PdTe2 (palladium ditelluride) in P-3m1, -1.5% biaxial strain in the (10-10) plane / r2SCAN / density of states within about 0.2 eV of the Fermi level 0.467 states/eV per atom / mean Fermi velocity 6.525 10⁵ m/s / energy relative to the unstrained cell 2.946 meV/atom / mean in-plane stress, positive in tension -1.231 GPa
Ga4NP2As in Cm, +3% uniaxial strain along [001], other dimensions held / r2SCAN / calculated band gap 0.00 eV
Pt-Co compound PtCo3 in Pm-3m, -2.4% biaxial strain in the (110) plane / PBEsol / volume 11.4 Å³ per atom
RuCoNiSi6 (ruthenium cobalt nickel silicide) in Imm2 / r2SCAN / formation energy -0.38 eV per atom
Y6Sc2O (yttrium scandium oxide) in Fm-3m / r2SCAN / Poisson's ratio (Hill average) 0.373
TaAlRu in Pmma / PBEsol / elastic Debye temperature 360.1 K
Nb-Ni compound NbNi3 in R-3m / OFR2 / density of states within about 0.4 eV of the Fermi level 0.829 states/eV per atom
InAlS3 (indium aluminum sulfide) in P6_3/mmc, +2% biaxial strain in the (10-10) plane, other dimensions held / PET-MAD-S 1.6 (machine-learned potential) / energy relative to the unstrained cell 9.377 meV/atom / mean in-plane stress, positive in tension 3.455 GPa
Cu2MnZrS4 (copper manganese zirconium sulfide) in Fmm2 / PBEsol / lattice constant a 7.630 Å / lattice constant b 7.645 Å / lattice constant c 10.65 Å / density 4.294 g/cm³ / mean distance to the nearest neighbour 2.303 Å
Sr3Mg2Ag2As4 (strontium magnesium silver arsenide) in P-3m1 / PET-OMat-S+D3(BJ) (machine-learned potential) / elastic constant C44 34.93 GPa / Poisson's ratio (Hill average) 0.238 / longitudinal speed of sound in a polycrystal 4.393 km/s / transverse speed of sound in a polycrystal 2.575 km/s / elastic Debye temperature 292.9 K
Ni-Ag-Sn compound Ni2AgSn6 in C2/m, +1.5% biaxial strain in the (001) plane, other dimensions held / vdW-DF-cx / density of states within about 0.2 eV of the Fermi level 0.474 states/eV per atom
Mo-Co-Al compound Mo2Co3Al in Cmmm, at 6 GPa / PBEsol / volume 11.9 Å³ per atom
Cd4Zn4Se7Te in Pmm2 / r2SCAN (remark: doubtful) / hole mass (harmonic mean over directions) 0.264 m_e
Fe-Mn-Pt-Ni compound FeMnPt4Ni4 in P4mm / r2SCAN (remark: not the ground state) / calculated band gap 0.00 eV
Ni3ZnO7 in R-3, +1% biaxial strain in the (0001) plane / PBEsol / energy relative to the unstrained cell 1.995 meV/atom / mean in-plane stress, positive in tension 3.391 GPa
Ti3MoCo2Si2Ge in Ima2 / HSE12 / density of states within about 0.4 eV of the Fermi level 0.300 states/eV per atom
hexagonal yttrium oxide in P-3m1, -1.2% uniaxial strain along [1-100] / HSE06 / volume 13.4 Å³ per atom [experiment: unstrained Y2O3 (Ia-3): volume 14.90 Å³/atom (295 K, diffraction)]
Tl4MnSnF12 (thallium manganese tin fluoride) in R-3m, at 6 GPa / PBEsol / mean electron effective mass 6.99 electron masses
ordered Sr0.75Ca0.25MgO2 in Pm / PBEsol / calculated smallest direct gap 3.030 eV
PtGe in P63/mmc, on the lattice of NiGe / r2SCAN / mean distance to the nearest neighbour 2.413 Å / mean distance from the Pt site to its 8 nearest neighbours 2.421 Å
SrNiPdSi (strontium nickel palladium silicide) in P-6m2 / HSE06 / calculated band gap 0.00 eV
C2H8N2 in P2_1/c / HSE06+D3 / mean electron effective mass 0.65 electron masses
CrAg3Se4 (chromium silver selenide) in P-43m / PBEsol+DMFT / largest lasting moment of a d shell in the paramagnet 1.617 μB / largest instantaneous moment of a d shell 2.431 μB / mass enhancement of the quasiparticles 2.491
Sb2B3N5 in I-4m2 / revTPSS / volume 9.3 Å³ per atom
Sr4CuAuAs2 in P4/mmm, P4/mmm order with 100% unlike pairs / PBEsol / volume 26.1 Å³ per atom
Te2I (ditellurium iodide) in C2/m / PET-OMat-S+D3(BJ) (machine-learned potential) / formation energy -0.19 eV per atom
Mn-Ni-Zn compound MnNi5Zn6 in Immm / vdW-DF-cx / calculated band gap 0.00 eV
Mn-Fe-Al compound MnFe6Al5 in Cmmm, -1% biaxial strain in the (001) plane / MACE-MPA-0 (machine-learned potential) / energy relative to the unstrained cell 1.188 meV/atom / mean in-plane stress, positive in tension -1.610 GPa
CoNiCl6 (cobalt nickel chloride) in P-31m, +3% uniaxial strain along [0001] / LDA / spin polarisation near the Fermi level 86.62 % / largest spin moment on one atom 0.739 μB
Cu2CdSnTe4 (copper cadmium tin telluride) in I-4 / HSE06 / calculated band gap 0.55 eV
Al6PAs2Sb3 in Cm / r2SCAN / density 3.828 g/cm³ / mean distance to the nearest neighbour 2.490 Å / lattice constant a 21.66 Å / lattice constant b 4.167 Å / lattice constant c 7.219 Å / β of the conventional cell 109.4 °
Y-Ir-Al compound YIrAl6 in P4/mmm / WC / density of states within about 0.2 eV of the Fermi level 0.352 states/eV per atom